Sb1 Te1 (space group P3̄m1, No. 164) by hybrid DFT (HSE06) => theoretical energy gap including spin-orbit interaction 0.00 eV
O2 S2 Sr1 Yb1 Zn2 (space group P3m1, No. 156) by DFT (r2SCAN) => theoretical energy gap including spin-orbit interaction 0.00 eV
As1 Ga1 Ta1 (space group P4/nmm, No. 129) by DFT (r2SCAN) => theoretical energy gap including spin-orbit interaction 0.00 eV
K3 Np1 Pb2 Se6 (space group C2/m, No. 12) by r²SCAN+rVV10 => theoretical energy gap including spin-orbit interaction 0.00 eV
Cu2 Sb2 Sr1 (space group I4/mmm, No. 139) by DFT (r2SCAN) => theoretical energy gap including spin-orbit interaction 0.00 eV; vs measured: Cu2 Sb2 Sr1 (P4/nmm): band gap = 0 eV (a metal, no gap)
P1 S3 Sc8 Te3 (space group R3̄m, No. 166) by DFT (r2SCAN) => theoretical energy gap including spin-orbit interaction 0.00 eV
Ni1 Pd6 Pt2 (space group C2/m, No. 12) by DFT (r2SCAN) => theoretical energy gap including spin-orbit interaction 0.00 eV
Sb4 Sc3 Y1 (space group Cmmm, No. 65) by hybrid DFT (HSE06) => theoretical energy gap including spin-orbit interaction 0.00 eV
As1 Au1 Li2 (space group Cmcm, No. 63) by hybrid DFT (HSE06) => theoretical energy gap including spin-orbit interaction 0.00 eV
Ba8Bi5Sb (space group I-4) by r²SCAN+rVV10 => theoretical energy gap including spin-orbit interaction 0.00 eV
Au1 Ge1 Sc1 (space group Pnma, No. 62) by hybrid DFT (HSE06) => theoretical energy gap including spin-orbit interaction 0.00 eV
BaPt4Al4 (space group I4/m) by DFT (r2SCAN) => theoretical energy gap including spin-orbit interaction 0.00 eV